| Compound | Symmetry | Case | Method | Remark | Result | experimental value |
|---|---|---|---|---|---|---|
| In2PAs | Pmn21 | (100) surface, 6.3 Å film | HISS | - | computed minimum vertical band gap 1.323 eV | - |
| Zr3Al2O | No. 213 | N replacing O, 1-in-4 replacement | HSE | - | substitution energy 1.99 eV | - |
| ZrTi2N4 | No. 63 | C replacing N (next to 2 Ti and 2 Zr), 1-in-24 replacement | HSE | - | electronic density of states near the Fermi level (within about 0.4 eV) 0.109 states/eV per atom | - |
| Ti3Co2Cu | No. 164 | (10-10) surface, 14.5 Å slab | SevenNet-l3i5 (machine-learned potential) | - | E_surf 1.66 J/m2 | - |
| Rb2CoO3 | No. 64 | - | WC | not the ground state | electronic density of states near the Fermi level (within about 0.4 eV) 0.619 states/eV per atom; spin polarization around the Fermi energy -34.46 %; maximum site-projected spin moment 1.021 μB | - |
| UPt3 | P63/mmc | (0001) surface, 5.0 Å film | PBEsol+SOC | doubtful | computed band-gap energy 0.00 eV | bulk UPt3 (P63/mmc): band gap 0 eV (a metal, no gap) |
| La8GeTe4S3 | No. 166 | neutral La monovacancy (next to 1 Ge, 2 S and 3 Te), simulation box of 32 atoms | r²SCAN | - | average displacement of first-nearest-neighbor atoms away from the defect site 0.021 Å; largest displacement of a host atom 0.124 Å | - |
| ordered In0.375Ga0.625N | No. 8 | neutral Ga monovacancy (site 3 of 3), simulation box of 32 atoms | HSE | doubtful: the moment doesn't fit the electron count, so bands are partly filled on this k-mesh | total magnetization of the cell 2 μB; maximum site-projected spin moment 0.577 μB | - |
| Cs2TaBrI5 | I4mm | Se substituting for Br, 1 in 4 | OFR2 | - | electronic density of states near the Fermi level (within about 0.4 eV) 0.669 states/eV per atom | - |
| ZnVO3 | No. 2 | (001) surface, 19.9 Å slab | r²SCAN | - | total magnetic moment per atom 0.20 μB/atom | - |
| Pd3ZnO6 | No. 65 | - | r²SCAN50 | - | computed width of the largest electronic gap close to E_F 3.963 eV; computed HOMO-LUMO gap 3.963 eV | - |
| BaMgGe | No. 198 | - | SevenNet-l3i5 (machine-learned potential) | - | incompressibility 31 GPa | - |
| ordered In0.5Ga0.5BP2 | No. 38 | - | HSE | - | computed width of the largest electronic gap close to E_F 0.816 eV; computed HOMO-LUMO gap 0.816 eV | - |
| Ta2RuSi2 | C2/m | (100) surface, 8.6 Å film | r²SCAN+rVV10 | - | electronic density of states near the Fermi level (within about 0.2 eV) 0.697 states/eV per atom | - |
| NaBTiO4 | No. 82 | (100) surface, 4.9 Å slab | HISS | - | computed band-gap energy 6.52 eV | - |
| Nb4Mo8IrRh3 | No. 8 | - | r²SCAN+SOC | - | electronic density of states near the Fermi level (within about 0.4 eV) 1.021 states/eV per atom | - |
| TaSiTe | No. 129 | Se replacing Te, 1-in-8 replacement | r²SCAN+rVV10 | - | a 3.504 Å; c-axis lattice parameter 10.09 Å; ⟨d⟩ from the doped site to its 4 NNs 2.719 Å; relative variation of the volume per atom -1.257 % | - |
| Fe5Co6Al | No. 71 | - | EAM (force field) | - | lowest optical-branch frequency at the BZ center (negative for an imaginary mode) 77.21 cm^-1 | - |
| ordered Hg0.75Zn0.25Se0.5Te0.5 | No. 160 | - | HISS | - | computed minimum vertical band gap 0.157 eV | - |
| Y4N3 | No. 166 | - | r²SCAN | - | heat of formation -1.68 eV/atom | - |
| BaCaPt | No. 129 | (100) surface, 11.8 Å slab | optPBE-vdW | doubtful: it includes the strain energy of another functional's geometry | E_surf 0.52 J/m2 | - |
| Ba6AgN | No. 148 | neutral H interstitial, simulation box of 32 atoms | r²SCAN | - | largest displacement of a host atom 0.208 Å | - |
| MgZrSb | - | (100)-oriented slab, film thickness ~11 Å, plane indexed on the ordered lattice, In replacing the outermost Mg atoms | vdW-DF3-opt2 | - | electronic density of states near the Fermi level (within about 0.2 eV) 0.572 states/eV per atom | - |
| α-Sn | No. 227 | Br on a lattice site, 1-in-32 replacement | MACE-MPA-0 (machine-learned potential) | doubtful | substitution energy 0.12 eV | - |
| SrCa3Zn8 | Cm | neutral Zn vacancy (site 2 of 4), 36-atom cell, from the pure elements | MACE-MPA-0 (machine-learned potential) | - | defect formation energy 1.06 eV | - |
| Nb2V3Al | No. 194 | - | r²SCAN | - | a 4.912 Å; c-axis lattice parameter 8.718 Å; ρ_calc 6.667 g/cc; ⟨d_NN⟩ 2.593 Å; smallest interatomic separation 2.388 Å | - |
| La4Ge3 | No. 220 | Si replacing Ge, 1-in-12 replacement | GGA-PBEsol | - | substitution energy 0.42 eV | - |
| Heusler MnCo2Sn | - | Sb replacing Mn, 1-in-8 replacement | PBEsol+DMFT | - | maximum dynamically screened moment of a d shell in the paramagnetic state 3.565 μB; max. instantaneous d moment 3.712 μB | - |
| NiCu4Al2 | No. 8 | (010) surface, 8.9 Å slab | DFT-LDA | doubtful: it includes the strain energy of another functional's geometry | E_surf 1.98 J/m2 | - |
| NbRh5 | No. 65 | - | HSE | - | computed band-gap energy 0.00 eV | - |
| HfCoSi | Pnma | - | PET-OMat-S (machine-learned potential) | - | volume 14.5 Å^3/atom | - |
| Mg2In5Bi | No. 55 | - | GGA-PBEsol | - | a 6.765 Å; unit-cell parameter b 13.15 Å; c-axis lattice parameter 4.478 Å; ρ_calc 6.935 g/cc; ⟨d_NN⟩ 3.193 Å; smallest interatomic separation 3.187 Å | - |